{"formula": "FeNNi2Pt", "sg": "P4/mmm", "xc": "hybrid DFT (HSE06)", "remark": "not the ground state; doubtful", "heat of formation [eV/atom]": -0.25}
{"formula": "AlReSi", "sg": "P4/nmm", "xc": "DFT (PBEsol)", "heat of formation [eV/atom]": -0.52}
{"formula": "Ir3Mg", "sg": "Cmmm", "xc": "hybrid DFT (HSE06)", "heat of formation [eV/atom]": -0.24}
{"formula": "TiAgZnGa", "sg": "Pmmm", "xc": "DFT (LDA)", "remark": "doubtful: it includes the strain energy of another functional's geometry", "heat of formation [eV/atom]": -0.23}
{"formula": "NbNiTi", "sg": "I4mm", "xc": "hybrid DFT (HSE06)", "remark": "doubtful: it includes the strain energy of another functional's geometry", "heat of formation [eV/atom]": -0.18}
{"formula": "ordered SnCdS0.5Se1.5", "sg": "R3m", "xc": "DFT (LDA)", "remark": "doubtful: it includes the strain energy of another functional's geometry", "heat of formation [eV/atom]": -0.46}
{"formula": "Al2GaIn3P6", "sg": "P-4m2", "xc": "PET-OMAD-S+D3(BJ) (machine-learned potential)", "heat of formation [eV/atom]": -0.30}
{"formula": "AsCuSnTe", "sg": "R3m", "xc": "hybrid DFT (HSE06)", "heat of formation [eV/atom]": -0.18}
{"formula": "rhodium aluminide (RhAl)", "sg": "P4/mmm", "xc": "DFT (PBEsol)", "heat of formation [eV/atom]": -1.09, "observed": "RhAl (Pm-3m): formation enthalpy = -212.7 kJ/mol (powder, direct synthesis calorimetry)"}
{"formula": "Co2Cu5Ni", "sg": "P2/m", "xc": "MACE-MPA-0 (machine-learned potential)", "heat of formation [eV/atom]": 0.08}
{"formula": "AlBiCsH", "sg": "P3m1", "xc": "RPA@r2SCAN", "heat of formation [eV/atom]": -0.39}
{"formula": "AsNiTe", "sg": "P3m1", "xc": "rVV10", "heat of formation [eV/atom]": -0.10}
{"formula": "AuFrSe", "sg": "Cmcm", "xc": "DFT (PBEsol)", "heat of formation [eV/atom]": -0.67}
{"formula": "Cd2RuTi3", "sg": "P4/mmm", "xc": "vdW-DF", "heat of formation [eV/atom]": -0.23}
{"formula": "Mg2Cd2Hg2TeS5", "sg": "C2", "xc": "DFT (PBEsol)", "heat of formation [eV/atom]": -0.68}
{"formula": "BiF6NO2", "sg": "Cmmm", "xc": "PBEsol+D3(BJ)", "remark": "doubtful: it relaxed to a cell whose proportions differ from the given one's by over 8%", "heat of formation [eV/atom]": -1.34}
{"formula": "Ba4Bi2CaO2", "sg": "P4/mmm", "xc": "DFT (r2SCAN)", "heat of formation [eV/atom]": -1.93}
{"formula": "V2Se", "sg": "P4/nmm", "xc": "r2SCAN+D3(BJ)", "heat of formation [eV/atom]": -0.52}
{"formula": "Y4Ga2Al", "sg": "R-3m", "xc": "SevenNet-0 (machine-learned potential)", "heat of formation [eV/atom]": -0.47}
{"formula": "ordered CdGe0.5Si0.5As2", "sg": "I-42m", "xc": "DFT (LDA)", "heat of formation [eV/atom]": 0.00}
{"formula": "HfO2Sc2", "sg": "Immm", "xc": "OFR2", "heat of formation [eV/atom]": -2.26}
{"formula": "TlNO3", "sg": "R3m", "xc": "DFT (PBEsol)", "heat of formation [eV/atom]": -0.65, "observed": "TlNO3 (Pnma): formation enthalpy = -58.2 kcal/mol (298 K)"}
{"formula": "PdPtTi", "sg": "P63/mmc", "xc": "optB88-vdW", "remark": "doubtful: it includes the strain energy of another functional's geometry", "heat of formation [eV/atom]": -0.79}
{"formula": "CaRhNiSn2", "sg": "I-4m2", "xc": "SOGGA", "heat of formation [eV/atom]": -0.46}
{"formula": "AlAuS3Sr", "sg": "Cmcm", "xc": "MACE-MPA-0 (machine-learned potential)", "heat of formation [eV/atom]": -0.98}
{"formula": "Sr4Cl3FAt4", "sg": "I-42m", "xc": "r2SCAN+D3(BJ)", "heat of formation [eV/atom]": -2.60}
{"formula": "ordered Ta1.5Nb0.5W3Co", "sg": "Immm", "xc": "rVV10", "remark": "doubtful: it includes the strain energy of another functional's geometry", "heat of formation [eV/atom]": 0.07}
{"formula": "Co2FeSn3", "sg": "Cmmm", "xc": "SevenNet-0 (machine-learned potential)", "remark": "not the ground state", "heat of formation [eV/atom]": -0.10}
{"formula": "AlAs3Ga2", "sg": "P-3m1", "xc": "DFT (LDA)", "heat of formation [eV/atom]": -0.13}
{"formula": "AgAuCd2", "sg": "Fm-3m", "xc": "DFT (r2SCAN)", "heat of formation [eV/atom]": -0.16}
{"formula": "CsF6GeLi", "sg": "P312", "xc": "r2SCAN+D3(BJ)-ATM", "heat of formation [eV/atom]": -2.99}
{"formula": "PbS5Sr4", "sg": "I4/m", "xc": "MACE-MPA-0 (machine-learned potential)", "heat of formation [eV/atom]": -1.84}